Relaxed structures from a DFT study of interstitial Fe in InSe (R3m)

They can include metastable forms and reference structures, such as a clean host or a free molecule. Learned potentials proposed many of the starting structures, and made any amorphous part.

A periodic cell (FeIn24Se24, charge -2, atomic moments summing to 2.1 μB), relaxed in r2SCAN+rVV10 with forces of up to 0.12 eV/Å left:
49
Lattice="-8.0384 2.3205 -8.4174 -2.0096 -8.1217 -8.4174 -10.048 1.1602 8.4174" pbc="T T T"
In -10.037 -5.794 -14.052
Se -10.079 -3.489 -12.79
Se -10.019 -5.78 -9.725
Se -6.014 -5.816 -9.744
Se -8.022 -2.305 -9.712
Se -12.069 -2.341 -9.644
In -16.068 -4.688 -8.47
In -7.981 -4.623 -8.452
In -12.05 -4.69 -8.431
In -10.018 -1.168 -8.442
In -16.068 -4.737 -5.694
In -12.037 -4.704 -5.656
In -7.979 -4.627 -5.666
In -10.013 -1.174 -5.671
In -14.097 -1.181 -5.627
In -4.005 -4.345 -5.512
In -5.792 -1.312 -5.529
Se -16.135 -2.376 -4.462
Se -14.066 1.193 -4.452
Se -14.045 -5.85 -4.403
Se -10.002 -5.78 -4.365
Se -5.982 -5.804 -4.396
Se -12.035 -2.35 -4.44
Se -8.024 -2.317 -4.395
Se -10.05 1.144 -4.397
Se -6.032 1.126 -4.403
Se -4.046 -2.307 -3.701
Se -14.065 -1.163 -1.965
Se -12.098 -4.647 -1.29
Se -8.062 -4.634 -1.266
Se -1.966 -1.151 -1.254
Se -10.089 -1.122 -1.287
Se -16.095 2.319 -1.29
Se -12.033 2.33 -1.336
Se -6.064 -1.148 -1.231
In -14.092 -3.203 -0.171
In -15.828 -0.126 -0.18
In -12.334 -0.084 -0.177
In -12.03 -6.937 0.011
In -6.058 -3.489 0.009
In -10.115 -3.445 -0.035
In -8.097 0.036 -0.017
In -4.002 0.018 -0.04
Fe -14.064 -1.157 1.36
In -10.124 -3.465 2.743
In -3.992 0.027 2.735
In -8.077 0.04 2.757
In -12.285 -0.196 2.915
Se -10.028 -1.167 4.046

A periodic cell (FeIn24Se24, charge -1, atomic moments summing to 1.5 μB), relaxed in r2SCAN+rVV10:
49
Lattice="-8.0384 2.3205 -8.4174 -2.0096 -8.1217 -8.4174 -10.048 1.1602 8.4174" pbc="T T T"
In -10.052 -5.803 -14.063
Se -10.071 -3.483 -12.812
Se -10.023 -5.784 -9.725
Se -6.004 -5.809 -9.714
Se -12.068 -2.344 -9.673
Se -8.033 -2.306 -9.705
In -16.078 -4.679 -8.451
In -12.046 -4.679 -8.43
In -7.996 -4.628 -8.444
In -10.042 -1.167 -8.438
In -16.069 -4.688 -5.674
In -12.04 -4.67 -5.653
In -7.989 -4.622 -5.666
In -14.091 -1.17 -5.66
In -10.029 -1.157 -5.663
In -4.018 -4.457 -5.588
In -5.865 -1.247 -5.593
Se -14.046 -5.823 -4.395
Se -10.01 -5.783 -4.377
Se -5.994 -5.809 -4.397
Se -16.103 -2.342 -4.418
Se -12.048 -2.328 -4.416
Se -8.016 -2.3 -4.406
Se -6.033 1.141 -4.402
Se -14.072 1.175 -4.425
Se -10.052 1.151 -4.378
Se -4.015 -2.317 -3.973
Se -14.078 -1.167 -1.7
Se -12.089 -4.656 -1.29
Se -8.063 -4.65 -1.289
Se -6.051 -1.153 -1.267
Se -2.001 -1.167 -1.286
Se -10.062 -1.142 -1.292
Se -16.098 2.298 -1.274
Se -12.041 2.307 -1.296
In -14.066 -3.31 -0.096
In -15.931 -0.096 -0.099
In -12.219 -0.081 -0.106
In -10.094 -3.465 -0.03
In -6.06 -3.492 -0.023
In -8.07 0.028 -0.025
In -4.012 0.004 -0.031
Fe -14.061 -1.161 1.362
In -10.091 -3.464 2.746
In -4.002 0.007 2.747
In -12.208 -0.094 2.83
In -8.06 0.032 2.752
Se -10.046 -1.146 4.018
In -10.05 1.161 8.412

A periodic cell (FeIn24Se24, charge +1, atomic moments summing to 2.8 μB), relaxed in r2SCAN+rVV10 with forces of up to 0.35 eV/Å left:
49
Lattice="-8.0384 2.3205 -8.4174 -2.0096 -8.1217 -8.4174 -10.048 1.1602 8.4174" pbc="T T T"
In -10.038 -5.807 -13.981
Se -10.044 -3.483 -12.728
Se -10.045 -5.81 -9.711
Se -6.02 -5.835 -9.721
Se -12.058 -2.322 -9.704
Se -8.05 -2.32 -9.718
In -8.024 -4.65 -8.459
In -16.078 -4.664 -8.442
In -12.063 -4.657 -8.45
In -14.063 -1.174 -8.41
In -19.981 -4.585 -8.338
In -10.052 -1.313 -8.336
In -12.007 -4.66 -5.653
In -3.977 -4.679 -5.654
In -7.997 -4.629 -5.668
In -16.12 -4.677 -5.646
In -14.072 -1.175 -5.63
In -10.039 -1.222 -5.563
In -6.033 -1.125 -5.65
In -12.104 2.331 -5.564
Se -14.05 -5.949 -4.488
Se -3.895 -2.263 -4.481
Se -9.999 -5.791 -4.371
Se -6.001 -5.761 -4.352
Se -16.093 -2.347 -4.389
Se -10.065 1.135 -4.368
Se -12.084 -2.368 -4.338
Se -7.976 -2.342 -4.341
Se -14.122 1.138 -4.336
Se -6.02 1.139 -4.307
Fe -1.998 -1.159 -3.326
Se -14.168 -1.229 -1.39
Se -9.973 -1.219 -1.408
Se -12.062 2.396 -1.396
Se -12.057 -4.668 -1.302
Se -8.038 -4.652 -1.26
Se -6.026 -1.183 -1.283
Se -16.089 2.316 -1.303
Se -2.012 -1.175 -0.965
In -12.07 -0.021 -0.424
In -14.065 -3.508 -0.03
In -10.059 -3.481 -0.028
In -16.089 0 -0.028
In -8.051 -0.014 -0.038
In -4.144 0.049 0.081
In -12.054 -0.022 2.314
In -10.085 -3.514 2.77
In -8.031 0.033 2.76
Se -10.158 -1.097 3.949

A periodic cell (FeIn64Se64, charge +2, atomic moments summing to 3.8 μB), relaxed in r2SCAN+rVV10:
129
Lattice="-16.0767 0 0 -8.0384 -13.9229 0 -8.0384 -4.641 16.8348" pbc="T T T"
In -6.049 -3.483 0.347
In -18.093 -10.444 2.741
In -10.041 -10.445 2.743
In -14.069 -3.474 2.743
In -24.112 -13.922 2.76
In -20.101 -13.922 2.761
In -16.075 -13.928 2.774
In -12.059 -13.924 2.765
In -22.105 -10.445 2.758
In -14.068 -10.438 2.758
In -20.102 -6.951 2.762
In -16.075 -6.964 2.756
In -12.061 -6.963 2.759
In -8.037 -6.958 2.762
In -18.093 -3.481 2.763
In -10.049 -3.478 2.772
In -6.035 -3.482 3.105
Se -20.096 -11.601 4.024
Se -16.085 -11.602 4.015
Se -12.052 -11.602 4.016
Se -8.039 -11.603 4.023
Se -18.095 -8.124 4.011
Se -14.07 -8.122 4.033
Se -10.044 -8.127 4.015
Se -6.028 -8.118 4.024
Se -16.078 -4.636 4.013
Se -12.065 -4.637 4.018
Se -14.069 -1.163 4.026
Se -10.048 -1.159 4.034
Se -2.015 -1.163 4.026
Se -14.064 -15.001 4.123
Se -20.028 -4.679 4.121
Se -8.115 -4.685 4.123
Se -24.119 -13.938 7.131
Se -20.1 -13.936 7.132
Se -22.108 -10.452 7.13
Se -18.118 -10.47 7.105
Se -14.068 -10.477 7.078
Se -10.02 -10.473 7.095
Se -16.094 -6.966 7.083
Se -12.042 -6.966 7.079
Se -14.071 -3.461 7.101
Se -16.079 -13.933 7.17
Se -12.066 -13.935 7.169
Se -20.095 -6.97 7.175
Se -8.045 -6.97 7.169
Se -18.09 -3.5 7.175
Se -10.054 -3.497 7.17
Se -6.034 -3.493 7.164
In -16.087 -9.305 8.296
In -12.044 -9.305 8.295
In -14.066 -5.8 8.296
In -26.116 -12.772 8.407
In -22.11 -12.773 8.4
In -18.104 -12.773 8.412
In -14.072 -12.754 8.416
In -24.115 -9.306 8.408
In -20.104 -9.306 8.413
In -22.111 -5.812 8.435
In -18.065 -5.828 8.415
In -10.072 -5.824 8.414
In -20.102 -2.333 8.434
In -16.071 -2.324 8.412
In -12.072 -2.323 8.412
In -8.045 -2.332 8.433
In -16.121 -9.334 11.074
In -12.005 -9.322 11.071
In -14.054 -5.752 11.072
In -28.144 -16.257 11.221
In -16.073 -16.256 11.22
In -24.105 -16.245 11.199
In -20.108 -16.243 11.199
In -26.113 -12.769 11.194
In -22.109 -12.771 11.189
In -18.101 -12.769 11.199
In -14.07 -12.818 11.222
In -24.113 -9.303 11.195
In -20.097 -9.304 11.2
In -22.108 -5.801 11.222
In -18.134 -5.785 11.223
In -10.009 -5.784 11.219
Se -14.059 -10.35 12.425
Se -15.966 -7.034 12.43
Se -12.146 -7.03 12.424
Se -24.114 -13.932 12.475
Se -20.104 -13.93 12.475
Se -16.092 -13.924 12.489
Se -12.046 -13.924 12.485
Se -22.107 -10.454 12.474
Se -18.061 -10.439 12.469
Se -10.07 -10.441 12.463
Se -20.095 -6.987 12.491
Se -8.043 -6.986 12.487
Se -18.072 -3.486 12.489
Se -14.068 -3.521 12.469
Se -10.064 -3.484 12.489
Se -6.032 -3.49 12.502
Fe -14.086 -8.085 14.009
Se -24.107 -16.257 15.529
Se -20.11 -16.255 15.528
Se -28.138 -16.246 15.523
Se -16.079 -16.245 15.524
Se -22.111 -12.764 15.529
Se -14.075 -12.78 15.505
Se -26.137 -12.744 15.526
Se -18.087 -12.748 15.527
Se -24.142 -9.286 15.528
Se -20.085 -9.288 15.53
Se -22.108 -5.803 15.525
Se -18.106 -5.797 15.512
Se -10.036 -5.792 15.506
Se -15.972 -9.21 15.613
Se -12.198 -9.203 15.602
Se -14.074 -5.938 15.62
In -26.131 -15.082 16.789
In -22.108 -15.077 16.811
In -18.087 -15.083 16.791
In -14.07 -15.101 16.804
In -24.115 -11.605 16.809
In -20.105 -11.607 16.811
In -16.062 -11.637 16.798
In -12.09 -11.64 16.796
In -22.112 -8.123 16.791
In -18.116 -8.086 16.809
In -10.037 -8.081 16.798
In -20.116 -4.632 16.807
In -16.135 -4.637 16.81
In -12.012 -4.638 16.8
In -8.024 -4.633 16.807

A periodic cell (FeIn64Se64, atomic moments summing to 2 μB), relaxed in r2SCAN+rVV10:
129
Lattice="-16.0767 0 0 -8.0384 -13.9229 0 -8.0384 -4.641 16.8348" pbc="T T T"
In -10.047 -10.45 2.75
In -12.057 -6.963 2.745
In -24.11 -13.918 2.773
In -20.097 -13.922 2.764
In -16.08 -13.918 2.772
In -12.06 -13.918 2.77
In -22.108 -10.44 2.766
In -18.085 -10.438 2.766
In -14.068 -10.447 2.752
In -20.095 -6.965 2.778
In -16.087 -6.955 2.753
In -8.027 -6.955 2.751
In -18.084 -3.483 2.772
In -14.076 -3.473 2.751
In -10.041 -3.472 2.75
In -6.031 -3.48 2.773
Se -20.097 -11.601 4.034
Se -16.075 -11.596 4.039
Se -12.058 -11.595 4.035
Se -8.042 -11.597 4.04
Se -18.081 -8.121 4.044
Se -14.074 -8.123 4.011
Se -10.039 -8.125 4.007
Se -6.033 -8.121 4.042
Se -16.071 -4.643 4.037
Se -12.058 -4.634 4.006
Se -8.044 -4.641 4.035
Se -4.02 -4.641 4.042
Se -14.064 -1.163 4.04
Se -10.051 -1.161 4.038
Se -6.031 -1.158 4.04
Se -2.009 -1.159 4.035
Se -12.039 -6.976 6.78
Se -24.115 -13.93 7.124
Se -20.099 -13.923 7.122
Se -16.077 -13.922 7.127
Se -12.057 -13.93 7.116
Se -14.076 -10.454 7.122
Se -22.113 -10.439 7.125
Se -18.088 -10.44 7.123
Se -10.062 -10.447 7.146
Se -20.089 -6.959 7.124
Se -16.056 -6.953 7.147
Se -8.043 -6.947 7.147
Se -18.086 -3.482 7.114
Se -14.066 -3.508 7.148
Se -10.044 -3.467 7.121
Se -6.024 -3.479 7.115
In -12.084 -9.19 8.287
In -13.93 -5.884 8.319
In -10.145 -5.824 8.286
In -22.108 -12.762 8.394
In -18.091 -12.761 8.393
In -14.06 -12.772 8.396
In -10.051 -12.777 8.397
In -20.099 -9.281 8.394
In -16.076 -9.279 8.399
In -8.046 -9.278 8.399
In -18.077 -5.796 8.395
In -6.018 -5.792 8.396
In -16.077 -2.332 8.395
In -12.062 -2.323 8.398
In -8.028 -2.322 8.394
In -4.014 -2.325 8.391
Fe -11.998 -6.995 9.785
In -24.114 -16.253 11.178
In -28.126 -16.245 11.18
In -20.097 -16.246 11.177
In -16.064 -16.244 11.177
In -26.125 -12.777 11.178
In -22.106 -12.76 11.181
In -18.088 -12.76 11.18
In -14.057 -12.771 11.179
In -24.121 -9.276 11.178
In -20.096 -9.279 11.181
In -16.075 -9.278 11.178
In -22.094 -5.79 11.177
In -18.076 -5.794 11.178
In -12.082 -9.185 11.286
In -13.923 -5.882 11.252
In -10.144 -5.826 11.286
Se -16.074 -13.923 12.447
Se -10.061 -10.446 12.427
Se -16.051 -6.948 12.424
Se -8.042 -6.944 12.428
Se -14.065 -3.506 12.425
Se -24.112 -13.93 12.451
Se -20.097 -13.922 12.452
Se -12.054 -13.93 12.458
Se -14.072 -10.453 12.452
Se -22.11 -10.437 12.451
Se -18.087 -10.441 12.453
Se -20.088 -6.957 12.45
Se -18.084 -3.48 12.459
Se -10.039 -3.469 12.451
Se -6.02 -3.477 12.457
Se -12.034 -6.973 12.802
Se -20.098 -16.251 15.531
Se -28.136 -16.243 15.545
Se -24.119 -16.246 15.536
Se -16.074 -16.247 15.536
Se -26.129 -12.765 15.538
Se -22.109 -12.763 15.534
Se -18.085 -12.764 15.531
Se -14.065 -12.765 15.538
Se -24.125 -9.278 15.53
Se -20.098 -9.278 15.529
Se -16.072 -9.279 15.53
Se -22.107 -5.798 15.535
Se -18.087 -5.799 15.536
Se -12.059 -9.295 15.569
Se -14.078 -5.796 15.563
Se -10.039 -5.796 15.562
In -32.142 -18.558 16.823
In -24.128 -18.557 16.823
In -26.124 -15.083 16.813
In -22.107 -15.087 16.801
In -18.088 -15.087 16.799
In -14.07 -15.083 16.813
In -28.135 -11.619 16.828
In -24.119 -11.599 16.802
In -20.096 -11.6 16.795
In -16.075 -11.6 16.8
In -22.11 -8.121 16.799
In -18.085 -8.121 16.799
In -14.073 -8.123 16.822
In -10.046 -8.122 16.823
In -20.097 -4.643 16.811
In -12.059 -4.638 16.82

A periodic cell (FeIn64Se64, charge -1, atomic moments summing to 1.3 μB), relaxed in r2SCAN+rVV10:
129
Lattice="-16.0767 0 0 -8.0384 -13.9229 0 -8.0384 -4.641 16.8348" pbc="T T T"
In -14.043 -10.423 0.034
In -6.062 -10.424 0.028
In -10.054 -3.511 0.032
In -24.115 -13.913 2.754
In -20.105 -13.92 2.774
In -16.079 -13.924 2.777
In -12.067 -13.915 2.758
In -22.137 -10.425 2.802
In -18.094 -10.436 2.774
In -14.052 -10.426 2.811
In -10.058 -10.441 2.769
In -20.105 -6.968 2.754
In -16.079 -6.968 2.752
In -12.075 -6.955 2.773
In -8.044 -6.956 2.769
In -18.088 -3.481 2.75
In -14.063 -3.476 2.751
In -10.056 -3.503 2.81
In -6.042 -3.477 2.757
Se -20.109 -11.596 4.042
Se -16.081 -11.598 4.043
Se -18.092 -8.11 4.036
Se -10.059 -8.117 4.034
Se -16.074 -4.642 4.01
Se -4.026 -4.641 4.012
Se -14.08 -1.162 4.036
Se -10.056 -1.16 4.044
Se -6.026 -1.162 4.04
Se -2.013 -1.155 4.013
Se -12.05 -11.611 4.062
Se -8.063 -11.607 4.055
Se -14.08 -8.101 4.065
Se -6.037 -8.101 4.056
Se -12.083 -4.644 4.063
Se -8.028 -4.645 4.06
Se -18.035 -3.511 6.822
Se -24.103 -13.822 7.043
Se -20.181 -7.019 7.041
Se -20.095 -13.913 7.123
Se -16.084 -13.916 7.118
Se -12.071 -13.922 7.125
Se -22.12 -10.432 7.122
Se -18.092 -10.44 7.122
Se -14.075 -10.441 7.131
Se -10.072 -10.42 7.125
Se -16.104 -6.978 7.143
Se -12.101 -6.934 7.144
Se -8.069 -6.95 7.125
Se -10.048 -3.474 7.128
Se -6.034 -3.465 7.122
Se -14.065 -3.445 7.146
In -24.182 -16.144 8.262
In -18.206 -5.795 8.262
In -19.993 -2.378 8.301
In -20.087 -16.23 8.406
In -16.075 -16.234 8.396
In -18.088 -12.758 8.394
In -14.073 -12.766 8.396
In -10.055 -12.759 8.383
In -22.104 -12.747 8.392
In -20.109 -9.289 8.394
In -16.085 -9.29 8.408
In -12.076 -9.261 8.402
In -8.058 -9.27 8.393
In -14.125 -5.768 8.419
In -10.075 -5.794 8.402
In -6.037 -5.792 8.384
Fe -18.013 -3.524 9.491
In -20.113 -16.241 11.185
In -16.04 -16.244 11.177
In -26.115 -12.8 11.164
In -22.126 -12.794 11.173
In -18.084 -12.763 11.177
In -14.049 -12.794 11.176
In -24.116 -9.279 11.176
In -16.088 -9.266 11.187
In -12.056 -9.286 11.186
In -20.079 -9.247 11.176
In -22.068 -5.788 11.165
In -14.085 -5.789 11.2
In -10.042 -5.797 11.186
In -27.767 -16.455 11.297
In -24.431 -16.469 11.335
In -18.046 -5.416 11.333
Se -24.121 -13.992 12.401
Se -12.042 -13.993 12.383
Se -20.096 -13.915 12.447
Se -16.076 -13.922 12.448
Se -14.07 -10.454 12.437
Se -10.043 -10.461 12.434
Se -22.098 -10.446 12.42
Se -18.092 -10.444 12.449
Se -12.057 -6.96 12.449
Se -8.019 -6.954 12.435
Se -20.037 -6.919 12.401
Se -16.111 -6.941 12.427
Se -14.1 -3.457 12.425
Se -10.038 -3.469 12.44
Se -5.959 -3.455 12.385
Se -26.145 -17.393 13.23
Se -20.104 -16.232 15.548
Se -16.078 -16.231 15.544
Se -26.131 -12.768 15.53
Se -22.104 -12.77 15.544
Se -14.079 -12.767 15.545
Se -24.114 -9.284 15.539
Se -20.09 -9.281 15.545
Se -12.064 -9.284 15.542
Se -22.103 -5.793 15.531
Se -14.076 -5.797 15.539
Se -10.051 -5.794 15.543
Se -28.177 -16.22 15.603
Se -24.081 -16.221 15.611
Se -18.093 -12.76 15.562
Se -16.091 -9.281 15.55
Se -18.091 -5.839 15.608
In -26.132 -15.075 16.826
In -18.091 -15.088 16.818
In -24.12 -11.612 16.801
In -20.11 -11.596 16.82
In -16.076 -11.598 16.818
In -12.064 -11.612 16.803
In -22.101 -8.115 16.8
In -14.078 -8.119 16.806
In -10.05 -8.121 16.802
In -20.107 -4.64 16.827
In -16.077 -4.643 16.831
In -12.067 -4.634 16.807
In -8.034 -4.633 16.803

A periodic cell (FeIn64Se64, charge +1, atomic moments summing to 2.9 μB), relaxed in r2SCAN+rVV10:
129
Lattice="-16.0767 0 0 -8.0384 -13.9229 0 -8.0384 -4.641 16.8348" pbc="T T T"
In -6.026 -3.488 0.301
In -18.087 -10.438 2.745
In -10.042 -10.438 2.745
In -14.064 -3.472 2.747
In -24.113 -13.918 2.759
In -20.093 -13.917 2.759
In -16.075 -13.923 2.761
In -12.053 -13.92 2.76
In -22.103 -10.436 2.757
In -14.065 -10.438 2.759
In -16.074 -6.957 2.759
In -12.056 -6.957 2.759
In -8.033 -6.95 2.756
In -20.096 -6.95 2.757
In -18.087 -3.475 2.762
In -10.042 -3.473 2.762
In -6.029 -3.477 3.054
Se -20.094 -11.596 4.023
Se -16.081 -11.599 4.019
Se -12.049 -11.597 4.02
Se -8.036 -11.597 4.023
Se -18.09 -8.121 4.017
Se -14.065 -8.118 4.03
Se -10.04 -8.12 4.016
Se -6.026 -8.112 4.026
Se -16.072 -4.632 4.02
Se -12.057 -4.632 4.02
Se -14.065 -1.156 4.024
Se -10.045 -1.156 4.034
Se -2.009 -1.158 4.033
Se -14.063 -15.007 4.109
Se -20.033 -4.671 4.112
Se -8.101 -4.674 4.114
Se -24.115 -13.928 7.131
Se -20.093 -13.928 7.131
Se -18.113 -10.462 7.1
Se -14.066 -10.469 7.082
Se -10.022 -10.462 7.1
Se -22.106 -10.444 7.131
Se -16.095 -6.959 7.083
Se -12.039 -6.96 7.083
Se -14.067 -3.451 7.094
Se -16.073 -13.926 7.162
Se -12.062 -13.925 7.161
Se -20.091 -6.964 7.163
Se -8.045 -6.964 7.163
Se -18.085 -3.492 7.163
Se -10.051 -3.494 7.163
Se -6.029 -3.487 7.158
In -16.084 -9.295 8.31
In -12.048 -9.295 8.312
In -14.067 -5.792 8.301
In -26.116 -12.764 8.406
In -22.104 -12.766 8.397
In -18.093 -12.763 8.408
In -14.068 -12.75 8.422
In -24.115 -9.296 8.408
In -20.096 -9.296 8.408
In -22.106 -5.809 8.426
In -18.069 -5.817 8.423
In -10.067 -5.818 8.424
In -20.094 -2.325 8.424
In -16.067 -2.319 8.406
In -12.066 -2.319 8.407
In -8.042 -2.326 8.425
In -16.107 -9.307 11.088
In -12.025 -9.308 11.091
In -14.067 -5.759 11.078
In -28.139 -16.248 11.21
In -24.103 -16.242 11.193
In -20.103 -16.242 11.194
In -16.07 -16.249 11.211
In -26.115 -12.759 11.193
In -22.104 -12.764 11.185
In -18.091 -12.76 11.195
In -14.066 -12.772 11.225
In -24.114 -9.294 11.195
In -20.092 -9.294 11.195
In -22.104 -5.798 11.212
In -18.092 -5.799 11.228
In -10.039 -5.799 11.229
Se -14.067 -10.347 12.437
Se -15.978 -7.017 12.43
Se -12.154 -7.016 12.428
Se -24.111 -13.924 12.465
Se -20.097 -13.924 12.466
Se -16.085 -13.92 12.478
Se -12.046 -13.919 12.476
Se -22.103 -10.448 12.467
Se -18.061 -10.432 12.461
Se -10.069 -10.432 12.461
Se -20.094 -6.976 12.479
Se -8.038 -6.977 12.479
Se -18.074 -3.478 12.476
Se -14.066 -3.51 12.46
Se -10.058 -3.478 12.479
Se -6.028 -3.484 12.491
Fe -14.071 -8.063 14.067
Se -24.105 -16.252 15.532
Se -20.104 -16.254 15.532
Se -28.133 -16.241 15.529
Se -16.075 -16.241 15.53
Se -22.105 -12.762 15.535
Se -14.067 -12.77 15.514
Se -26.128 -12.745 15.531
Se -18.081 -12.746 15.53
Se -24.129 -9.282 15.533
Se -20.085 -9.283 15.532
Se -22.104 -5.798 15.531
Se -18.096 -5.795 15.516
Se -10.036 -5.794 15.515
Se -15.967 -9.206 15.593
Se -12.166 -9.211 15.592
Se -14.069 -5.933 15.597
In -26.123 -15.079 16.793
In -22.104 -15.08 16.81
In -18.086 -15.079 16.793
In -14.065 -15.088 16.805
In -24.112 -11.601 16.81
In -20.097 -11.601 16.809
In -16.057 -11.607 16.793
In -12.076 -11.609 16.794
In -22.105 -8.119 16.795
In -18.091 -8.097 16.8
In -10.045 -8.096 16.8
In -12.035 -4.651 16.798
In -20.101 -4.634 16.806
In -16.099 -4.649 16.799
In -8.03 -4.634 16.806

A periodic cell (FeIn64Se64, charge +2, atomic moments summing to 3.7 μB), relaxed in r2SCAN+rVV10 with forces of up to 0.16 eV/Å left:
129
Lattice="-16.0767 0 0 -8.0384 -13.9229 0 -8.0384 -4.641 16.8348" pbc="T T T"
In -20.104 -6.946 2.261
In -22.078 -10.521 2.748
In -16.021 -6.885 2.731
In -8.101 -6.885 2.738
In -24.113 -13.923 2.781
In -20.094 -13.94 2.776
In -16.078 -13.92 2.786
In -12.056 -13.914 2.766
In -18.11 -10.517 2.758
In -14.059 -10.439 2.765
In -10.053 -10.439 2.764
In -12.06 -6.951 2.78
In -18.013 -3.475 2.752
In -14.041 -3.458 2.769
In -10.073 -3.457 2.774
In -6.099 -3.472 2.766
Se -5.928 -8.055 3.896
Se -18.198 -8.05 3.893
Se -4.015 -4.783 3.925
Se -8.03 -11.582 4.047
Se -14.096 -8.115 4.043
Se -10.026 -8.116 4.046
Se -2.022 -1.182 4.045
Se -20.096 -11.618 4.078
Se -16.081 -11.58 4.052
Se -12.056 -11.599 4.051
Se -16.053 -4.627 4.066
Se -12.058 -4.635 4.058
Se -8.061 -4.628 4.074
Se -14.065 -1.154 4.058
Se -10.049 -1.153 4.063
Se -6.014 -1.176 4.05
Fe -20.094 -6.984 5.129
Se -24.117 -13.918 7.12
Se -20.097 -13.923 7.128
Se -16.076 -13.92 7.12
Se -12.057 -13.932 7.132
Se -22.108 -10.432 7.127
Se -18.083 -10.43 7.123
Se -14.075 -10.435 7.132
Se -10.041 -10.438 7.135
Se -16.079 -6.964 7.124
Se -12.057 -6.964 7.119
Se -8.034 -6.968 7.125
Se -18.09 -3.48 7.125
Se -14.064 -3.477 7.127
Se -10.05 -3.479 7.126
Se -6.021 -3.482 7.124
Se -20.092 -6.951 7.515
In -24.103 -16.228 8.397
In -16.085 -16.23 8.394
In -12.055 -16.238 8.418
In -22.111 -12.773 8.399
In -18.081 -12.77 8.394
In -14.066 -12.76 8.398
In -10.049 -12.762 8.402
In -16.071 -9.279 8.419
In -12.058 -9.28 8.401
In -8.044 -9.283 8.424
In -14.05 -5.796 8.396
In -10.062 -5.798 8.396
In -12.056 -2.318 8.406
In -20.094 -9.475 8.513
In -17.91 -5.698 8.517
In -6.201 -5.7 8.513
In -28.132 -16.244 11.206
In -24.109 -16.239 11.189
In -20.092 -16.239 11.194
In -16.078 -16.238 11.185
In -26.119 -12.762 11.186
In -22.103 -12.763 11.191
In -18.084 -12.762 11.186
In -14.069 -12.76 11.182
In -24.112 -9.277 11.213
In -16.075 -9.274 11.208
In -12.056 -9.274 11.186
In -14.062 -5.794 11.189
In -10.048 -5.795 11.188
In -20.093 -9.314 11.293
In -22.138 -5.778 11.29
In -18.046 -5.776 11.293
Se -16.077 -13.923 12.45
Se -26.116 -17.367 12.502
Se -24.11 -13.922 12.454
Se -20.092 -13.916 12.46
Se -12.058 -13.915 12.456
Se -22.126 -10.461 12.501
Se -18.059 -10.461 12.498
Se -14.06 -10.443 12.459
Se -10.053 -10.443 12.46
Se -20.093 -6.956 12.465
Se -16.041 -6.969 12.504
Se -12.055 -6.954 12.452
Se -8.068 -6.967 12.501
Se -14.066 -3.478 12.461
Se -10.041 -3.48 12.458
Se -6.035 -3.445 12.498
Se -26.037 -12.818 15.427
Se -14.167 -12.813 15.425
Se -12.066 -9.171 15.428
Se -28.136 -16.245 15.545
Se -20.1 -16.246 15.534
Se -16.086 -16.248 15.549
Se -22.095 -12.768 15.544
Se -18.103 -12.768 15.545
Se -24.114 -9.273 15.534
Se -20.096 -9.282 15.548
Se -16.083 -9.272 15.543
Se -22.109 -5.794 15.549
Se -24.113 -16.249 15.554
Se -18.086 -5.795 15.551
Se -14.075 -5.795 15.556
Se -10.048 -5.793 15.55
In -12.063 -11.599 16.343
In -20.098 -18.554 16.816
In -26.124 -15.088 16.794
In -22.097 -15.087 16.815
In -18.099 -15.089 16.814
In -14.074 -15.088 16.785
In -24.104 -11.596 16.77
In -20.098 -11.597 16.823
In -16.096 -11.596 16.778
In -22.1 -8.112 16.813
In -18.096 -8.111 16.819
In -14.075 -8.114 16.801
In -10.046 -8.115 16.787
In -20.097 -4.645 16.821
In -16.081 -4.639 16.83
In -8.039 -4.64 16.825
